1. willemite-II silicon nitride: SCAN volume per atom 10 Å^3/atom; vs measured: Si3N4 (P63/m): volume = 10.42 Å³/atom (diffraction)
2. CaF2-type cobalt disilicide, -2.25% isotropic strain within the (111) plane: PBEsol volume per atom 12 Å^3/atom; vs measured: unstrained CoSi2 (Fm-3m): volume = 12.87 Å³/atom (diffraction)
3. In4GaAl2P7 in R3m, uniaxially strained by -3% along [0001]: PBEsol average electron effective mass 0.15 m₀
4. Cd5ZnS3Se3 in P3m1: PET-OMat-S (machine-learned potential) (remark: without LO-TO splitting) highest-frequency Γ mode without LO–TO splitting 297 cm-1
5. CdBi2Te4, atomically thin sheet: WC ionization potential (IP) 5.3 eV
6. Fe3IrNi2B6 in Amm2: MACE-MPA-0 (machine-learned potential) E_form -0.2 eV per atom
7. NaMgBO3 in C2/c, -0.5% uniaxial strain along [100]: PBE calculated minimum vertical band gap 3.633 eV
8. L12 TiPd3: r2SCAN (remark: doubtful) average DOS within approximately ±0.2 eV of the Fermi level 0.305 states/eV per atom
9. D019 V3Sn: PBEsol E_form -0.1 eV per atom; vs measured: V3Sn (cubic, Pm-3n): formation enthalpy = -0.173 eV/atom (298 K)
10. bcc molybdenum: r2SCAN+rVV10 average DOS within approximately ±0.2 eV of the Fermi level 0.563 states/eV per atom, ⟨v_F⟩ 8.309 10⁵ m/s, G_H 128.5 GPa, aggregate Young's modulus Y (VRH) 334.2 GPa, elastic stiffness coefficient c11 500.1 GPa, elastic stiffness coefficient c12 168.5 GPa; vs measured: shear modulus = 125 GPa (polycrystal, 293 K), Young's modulus = 330 GPa (bcc, 293 K), C11 = 465 GPa (body-centered cubic, quoted earlier experiment), C12 = 176 GPa (bcc, single crystal, 298 K)
11. PbSnS2 in P21/c: PBE (remark: doubtful: the k-points may have missed a band edge, or a crossing of bands) average electron effective mass 0.23 m₀
12. PdAuIn4Sb4 in C222: MACE-MPA-0 (machine-learned potential) E_form -0.1 eV per atom
13. TaWO4 in P-421m: PBE+U calculated VBM–CBM gap 0.0 eV
14. Sc3Al2InN6 in C2/m: PBEsol E_form -1.3 eV per atom
15. FePtAuNi in Pmmm: SevenNet-0 (machine-learned potential) (remark: not the ground state) G_H 47.97 GPa, aggregate Young's modulus Y (VRH) 132.3 GPa, Voigt-Reuss-Hill Poisson ratio ν_VRH 0.379, polycrystalline longitudinal sound velocity 4.076 km s⁻¹, v_t (polycrystal) 1.797 km s⁻¹, elastic Debye temperature θ_D 249.6 K
16. Sc2FeO3S in P-6m2: PET-OMat-S (machine-learned potential) (remark: doubtful: it relaxed to a cell whose proportions differ from the given one's by over 8%) wavenumber of the lowest-lying optical phonon at the Brillouin zone centre (negative if imaginary) 31.70 cm-1
17. Ge6SSe2Te3 in C2: HSE06@PBE calculated VBM–CBM gap 0.6 eV
18. B2NP in Ima2: GFN1-xTB (tight binding) average electron effective mass 0.88 m₀
19. NiAgAl2 in R3m, -3% isotropic strain within the (0001) plane: PBE average DOS within approximately ±0.2 eV of the Fermi level 0.461 states/eV per atom, ⟨v_F⟩ 5.299 10⁵ m/s, mean in-plane normal stress in the tension-positive convention -6.917 GPa
20. CuAlNBr in I212121, -0.8% isotropic strain within the (001) plane: PBEsol strain-induced change in total energy 1.313 meV/atom, mean in-plane normal stress in the tension-positive convention -1.578 GPa
21. RbCuAlN2 in P-4m2, +1% isotropic strain within the (001) plane: PBE net spin moment 0.1 μ_B/atom
22. RuCuGa4 in Pmmm, +0.75% isotropic strain within the (001) plane: PBE calculated VBM–CBM gap 0.0 eV
23. Al2PSb in P3m1: PBE elastic stiffness coefficient c33 132.2 GPa, elastic stiffness coefficient c44 28.04 GPa, Voigt-Reuss-Hill Poisson ratio ν_VRH 0.262, empirically predicted hardness H_V 5.212 GPa, polycrystalline longitudinal sound velocity 5.611 km s⁻¹, v_t (polycrystal) 3.186 km s⁻¹
24. In2GaAs2Sb in P-3m1: WC average DOS within approximately ±0.2 eV of the Fermi level 0.507 states/eV per atom